DFT results

Compound & Space group & Case & experimental value & Method & Remark & Result \\
\hline
tetragonal FeRhSi2 & P4/mmm & - & - & DFT (PBEsol) & - & bulk modulus B 236 GPa \\
orthorhombic tin telluride & Pnma & -3% (100) biaxial strain & unstrained SnTe (Fm-3m): volume 31.45 Å³/atom (diffraction) & rVV10 & - & V/N 32.4 Å³/atom \\
SrPdF6 & Fm-3m & +3% biaxial strain in the (001) plane, other dimensions held & - & HSE06 hybrid DFT & without LO-TO splitting & highest phonon wavenumber at q = 0 (without LO–TO splitting) 611 1/cm \\
tetragonal GaBP2 & P-4m2 & uniaxially strained by -1.6% along [100] & - & DFT-LDA & - & V/N 15.2 Å³/atom \\
trigonal K3ClBr2 & P-3m1 & at 0.5 GPa & - & r2SCAN meta-GGA & without LO-TO splitting & highest phonon wavenumber at q = 0 (without LO–TO splitting) 174 1/cm \\
tetragonal HfZnBi & I4/mmm & - & - & r2SCAN+D3(BJ)+SOC & - & calculated bandgap energy 0.00 eV \\
triclinic BeZnTeSe & P1 & - & - & r2SCAN+D3(BJ)-ATM+SOC & - & enthalpy of formation -0.61 eV atom⁻¹ \\
Pb2CdS2Se & Cm & +3% biaxial strain in the (001) plane, other dimensions held & - & r2SCAN meta-GGA & - & calculated bandgap energy 1.34 eV \\
orthorhombic Cd7S4Te3 & Imm2 & - & - & DFT (PBEsol) & - & enthalpy of formation -0.50 eV atom⁻¹ \\
tetragonal CdHfN2 & I41/amd & - & - & r2SCAN meta-GGA & - & hole effective mass m_h* harmonically averaged over directions 0.596 m₀ \\
hexagonal Ti4AuC2S & P-6m2 & lattice fixed to that of V4AuC2S & - & r2SCAN meta-GGA & - & near-Fermi-level density of states (DOS, window half-width ≈ 0.2 eV) 0.598 states/eV per atom \\
cubic TiAu2Zn & Fm-3m & - & - & revTPSS & - & enthalpy of formation -0.37 eV atom⁻¹ \\
LiTiPdTl & F-43m & - & - & PET-OMAD-S (machine-learned potential) & - & enthalpy of formation -0.32 eV atom⁻¹ \\
trigonal Sn4Pb2SeTe5 & P3m1 & - & - & DFT (PBEsol) & - & elastic stiffness constant C44 48.90 GPa; Poisson's ratio (Voigt–Reuss–Hill average) 0.243; longitudinal sound velocity v_l (polycrystalline) 3.476 km s⁻¹; v_t (polycrystal) 2.025 km s⁻¹; Debye temperature from elastic constants 212.9 K \\
cubic PtSi2 & Fm-3m & - & - & DFT (PBEsol) & - & bulk modulus B 167 GPa \\
orthorhombic Zr3VC4 & Cmmm & - & - & DFT (PBEsol) & - & lowest zone-centre optic mode frequency (negative when imaginary) 120.3 1/cm \\
trigonal YBiO2S & P3m1 & - & - & DFT (PBEsol) & - & bulk modulus B 117 GPa \\
tetragonal ZrTiPt2Si2 & P-4m2 & -2.4% (100) biaxial strain & - & PBEsol+DMFT & - & maximum PM-phase persistent d-shell moment 0.049 μ_B; largest instantaneous d-shell magnetic moment 1.566 μ_B \\
trigonal LaPtI & P-3m1 & +1.5% (0001) biaxial strain & - & MACE-MPA-0+D3(BJ) (machine-learned potential) & - & E_strained − E_unstrained 2.980 meV atom⁻¹; average in-plane normal stress (+ tensile, − compressive) 1.001 GPa \\
orthorhombic HfZrNi4Cu6 & Immm & - & - & DFT (PBEsol) & - & V/N 12.9 Å³/atom \\
BaZrF6 & Fm-3m & - & BaZrF6 (Cmme): volume 15.02 Å³/atom (293 K, diffraction) & r2SCAN meta-GGA & - & V/N 24.5 Å³/atom \\
monoclinic Sc2Hf2O7 & C2/m & - & - & DFT (PBEsol) & - & V/N 14.3 Å³/atom \\
Cd3ZnO4 & I4/mmm & - & - & WC & - & near-Fermi-level density of states (DOS, window half-width ≈ 0.2 eV) 0.112 states/eV per atom \\
Li2YSbTe3Se & Pm & - & - & DFT (PBEsol) & - & mean clamped-ion dielectric constant 12.30; n_avg (long-wavelength limit, mean over directions) 3.507 \\